Simulation summary

| crystal | symmetry | case | functional | remark | result | experiment |
|---|---|---|---|---|---|---|
| O6 Pd1 V2 | P-1 | in the CuV2O6 lattice | HSE06 | - | calculated minimum direct band gap 2.266 eV | - |
| Mg6 S1 Se2 Te3 | Pm | +2.4% biaxial strain in (100), no Poisson relaxation | HSE06 | - | calculated band-gap energy 2.7 eV | - |
| Be1 Cu1 P1 | P6_3mc | - | SevenNet-l3i5 (machine-learned potential) | - | polycrystalline shear modulus in the Voigt-Reuss-Hill approximation 32.60 GPa; Young's modulus (Voigt–Reuss–Hill average) 86.80 GPa; elastic tensor component C11 191.0 GPa; elastic tensor component C12 71.32 GPa; elastic tensor component C13 33.96 GPa; elastic tensor component C33 134.3 GPa | - |
| ScBrI2 | Cm | - | rVV10 | - | calculated band-gap energy 2.2 eV | - |
| Pt1 S3 Se3 Zr2 | P3m1 | - | HISS | - | calculated band-gap energy 1.1 eV | - |
| Al1 As1 O1 Zn1 | Pca2_1 | - | HSE06 | - | calculated minimum direct band gap 1.677 eV | - |
| Mg3 O4 Zn1 | P3m1 | (0001)-plane biaxial strain: +0.75% | rigid-ion Morse (force field) | - | volume 12 Å^3/atom | - |
| Hf1 N3 Ti1 Zr1 | P3m1 | - | PET-OMat-S (machine-learned potential) | - | volume 11 Å^3/atom | - |
| Ga1 Ge4 Mn4 Zn3 | Amm2 | - | r2SCAN | - | volume 15 Å^3/atom | - |
| Ag3 Cl6 Cu1 Na2 | C2 | (100)-plane biaxial strain: -2.4% | PBEsol | - | unit-cell parameter b 5.879 Å; unit-cell edge length c 7.944 Å; density ρ 3.616 g/cc; mean nearest-neighbor separation 2.447 Å; longest Na bond length in the first coordination shell 2.663 Å | - |
| Mg1 Na2 S1 Te2 Zn1 | Cm | - | LDA | doubtful: it includes the strain energy of another functional's geometry | formation energy per atom -0.9 eV atom⁻¹ | - |
| magnesite (magnesium carbonate) | - | under 10 GPa pressure | PET-OMAD-S (machine-learned potential) | without LO-TO splitting | ω_max(Γ) 1480 cm⁻¹ | MgCO3 (R-3c) at ambient pressure: highest zone-centre phonon = 1446 cm⁻¹ (single crystal, Raman) |
| Cd1 Pb1 Sn2 Te4 | P2/m | - | HISS | - | volume 31 Å^3/atom | - |
| Hf3 S5 Te1 | P3m1 | - | optB88-vdW | - | electronic density of states near the Fermi level (within about 0.2 eV) 0.207 states/eV per atom | - |
| C1 Ga1 Ti3 | Cmcm | - | r2SCAN+SOC | - | electronic density of states near the Fermi level (within about 0.4 eV) 0.615 states/eV per atom | - |
| H1 Li1 Pt1 | P4/mmm | - | BEEF-vdW | without LO-TO splitting | ω_max(Γ) 914 cm⁻¹ | - |
| Bi3 In4 S12 Sb1 | Pm | - | r2SCAN+D3(BJ)-ATM | doubtful | m_h* (harmonic average over directions) 1.260 m_e | - |
| H4SnNBr3 | R3 | - | HSE06 | - | formation energy per atom -0.7 eV atom⁻¹ | - |
| Au1 Pd7 | C2/m | - | EAM (force field) | - | bulk modulus K 186 GPa | - |
| Al1 La1 Te2 | Pm | under uniaxial strain of -2.4% in the [001] direction | PBEsol | - | volume 28 Å^3/atom | - |
| Mo5 Nb3 | Im-3m | - | LDA | - | Poisson's ratio (Hill) 0.321; polycrystalline P-wave velocity 6.255 km s⁻¹; polycrystalline shear wave velocity 3.209 km s⁻¹; Debye temperature Θ_D from the average sound velocity 427.8 K | - |
| BiInO3 | Pna21 | +1.5% biaxial strain in the (010) plane | HSE06 | doubtful: two programs disagree under PBEsol | longest Bi bond length in the first coordination shell 3.031 Å | - |
| LaPtCu2 | R3m | - | WC | - | formation energy per atom -0.4 eV atom⁻¹ | - |
| MgPt6Sn | P4/mmm | on the lattice of MgPt6Al | PBEsol | - | intrinsic resistivity at 300 K 21 μΩ-cm | - |